{"compound": "β-ZrNCl", "method": "r2SCAN+D4", "density [g cm⁻³]": 4.45, "energy above the convex hull of competing phases [meV/atom]": -189}
{"compound": "CsBaRhH6", "space_group": "F-43m", "method": "at 0 K, r2SCAN", "maximum clamped Pockels coefficient r^S [pm/V]": 8.59, "n³r^S in the optimum orientation [pm/V]": 54.3, "maximum clamped n³r/ε (ε along the applied field) [pm/V]": 5.64}
{"compound": "V2Re2OsSi", "space_group": "P-3m1", "method": "r2SCAN meta-GGA", "atomic volume [Å^3/atom]": 13.4}
{"compound": "Cs2NaSbF6", "space_group": "Fm-3m", "method": "r2SCAN+rVV10", "density [g cm⁻³]": 4.78, "energy above the convex hull of competing phases [meV/atom]": 60, "atomization energy per atom [eV atom⁻¹]": 3.93}
{"compound": "Ga3(NH3)2Cl7", "space_group": "P1", "method": "r2SCAN+D4", "E_f [eV atom⁻¹]": -0.95}
{"compound": "Hg9(BO3)2", "space_group": "R-3", "method": "GGA-PBEsol", "net spin moment [Bohr magnetons per atom]": 0.00}
{"compound": "InGaS3", "space_group": "Cmc2_1", "method": "an independent-particle absorption spectrum (r2SCAN+rVV10, shifted to HSE06's gap)", "Δn(589 nm)": 0.103, "optical constant n at 589 nm": 2.61, "theoretical absorption onset relative to the band gap [eV]": 0.21}
{"compound": "BeCN2", "space_group": "Cmc2_1", "method": "r2SCAN meta-GGA", "energy above the convex hull of competing phases [meV/atom]": -82}
{"compound": "NaGaTeSe", "space_group": "Cc", "system": "wavelength: 2090", "method": "crystal optics for second-harmonic generation (r2SCAN+rVV10's bands, shifted to HSE06's gap)", "Δn(2090 nm)": 0.114, "shortest phase-matching SHG output wavelength [nm]": 628}
{"compound": "Tl2Sn2Te3", "space_group": "C2/m", "method": "r2SCAN+rVV10", "density [g cm⁻³]": 7.24, "energy above the convex hull of competing phases [meV/atom]": 37, "atomization energy per atom [eV atom⁻¹]": 3.01}
{"compound": "Mg2Al2Se5", "space_group": "P-3m1", "method": "r2SCAN with independent particles and rev-vdW-DF2's gap", "ion-clamped dielectric constant within the independent-particle approximation (IPA)": 6.42, "variation of the optical absorption onset with polarisation [eV]": 0.28}
{"compound": "Na2BaFeH6", "space_group": "F-43m", "method": "r2SCAN meta-GGA", "maximum zone-center phonon frequency without the nonanalytic correction [1/cm]": 1653, "wavenumber of the most intense infrared absorption band [1/cm]": 1485, "strongest IR peak intensity normalized to the sum of all IR intensities [%]": 79, "band strength A of the most intense infrared absorption [km/mol per formula unit]": 6539, "summed intensity of all IR-active modes per unit volume [km/mol per Å³]": 72.07}
{"compound": "BN", "space_group": "F-43m", "method": "HSE06 hybrid DFT", "theoretical E_g [eV]": 5.79, "expt.": "band gap 6.4 eV (zincblende, 300 K, indirect)"}
{"compound": "Zr2Te", "space_group": "P4/nmm", "method": "anisotropic Eliashberg theory in PBEsol", "T_c obtained by solving the anisotropic Eliashberg equations [K]": 0.0}
{"compound": "Li2IrTl", "space_group": "F-43m", "method": "r2SCAN meta-GGA", "net spin moment [Bohr magnetons per atom]": 0.00}
{"compound": "NaTlHPO3", "space_group": "C2", "method": "r2SCAN+rVV10", "net spin moment [Bohr magnetons per atom]": 0.00}
{"compound": "Ra3Au", "space_group": "Immm", "method": "PBEsol with the coupling to phonons", "electronic specific heat coefficient γ [mJ/(mol K²)]": 9.63}
{"compound": "Li3CoF5", "space_group": "P3", "method": "HSE06 hybrid DFT", "atomic volume [Å^3/atom]": 9.6}
{"compound": "ScCuAsCl", "space_group": "P-3m1", "method": "r2SCAN meta-GGA", "remark": "without LO-TO splitting", "highest phonon wavenumber at q = 0 (without LO–TO splitting) [1/cm]": 305}
{"compound": "PbS", "space_group": "Pnma", "method": "r2SCAN meta-GGA", "ε_inf": 11.55, "expt.": "PbS (Fm-3m): electronic permittivity 17.2"}
{"compound": "Li2Hg3PbBi4", "space_group": "P4/mmm", "method": "r2SCAN+rVV10, from the optical spectrum", "intraband plasma frequency [eV]": 7.75}
{"compound": "BaSbO2Cl", "space_group": "Cmcm", "method": "r2SCAN+rVV10", "atomic volume [Å^3/atom]": 20.6, "expt.": "volume 20.63 Å³/atom (diffraction)"}
{"compound": "perovskite KMgF3", "method": "r2SCAN, Reuss's bound at 300 K", "bulk modulus in the Reuss approximation at T = 300 K from the r2SCAN meta-GGA [GPa]": 71.7, "expt.": "bulk modulus 71.2 GPa (cubic perovskite, high-pressure synchrotron powder x-ray diffraction)"}
{"compound": "KHgSnF6", "space_group": "P-1", "method": "HSE06 hybrid DFT", "theoretical E_g (direct) [eV]": 4.00, "theoretical band gap with SOC [eV]": 3.97}
{"compound": "skutterudite Sn3Ir2Te3", "space_group": "R-3", "method": "r2SCAN+rVV10", "atomic volume [Å^3/atom]": 25.7}
{"compound": "Li2Mg2In", "space_group": "R-3m", "method": "r2SCAN, from the optical spectrum", "intraband plasma frequency [eV]": 5.98}
{"compound": "PtI2", "space_group": "C2/m", "system": "temperature: 300, carriers: electrons, doping: 19", "method": "r2SCAN meta-GGA", "electron DP constant [eV]": 1.0, "ion-clamped dielectric constant passed to AMSET": 6.4}
{"compound": "Ni5PdGaTe2", "space_group": "I4mm", "method": "GGA-PBEsol", "E_f [eV atom⁻¹]": -0.27}
{"compound": "LaCo4Ge3P9", "space_group": "R3", "method": "r2SCAN meta-GGA", "density [g cm⁻³]": 5.81, "atomization energy per atom [eV atom⁻¹]": 4.38, "electronic density of states at the Fermi level N(E_F) [per eV per atom]": 0.011}
{"compound": "KTl4S2I", "space_group": "I4/mcm", "method": "r2SCAN+rVV10", "net spin moment [Bohr magnetons per atom]": 0.00}
{"compound": "Heusler Ru2VGa", "method": "r2SCAN meta-GGA", "r2SCAN electron-phonon resistivity at 300 K in the lowest-resistivity direction [uOhm cm]": 24.29, "resistivity anisotropy ρ_max/ρ_min (r2SCAN)": 1, "ρ_ph(77 K) from Ziman's formula with r2SCAN [uOhm cm]": 2.84, "temperature coefficient of the phonon-limited resistivity at 300 K in r2SCAN [% per K]": 0.38, "τ_Drude (300 K, r2SCAN) [fs]": 44.2, "unscreened plasma frequency ω_p from the r²SCAN functional [eV]": 2.13}
{"compound": "BiAuBr6", "space_group": "P-1", "method": "r2SCAN+rVV10", "density [g cm⁻³]": 5.57, "energy above the convex hull of competing phases [meV/atom]": 71, "atomization energy per atom [eV atom⁻¹]": 2.34}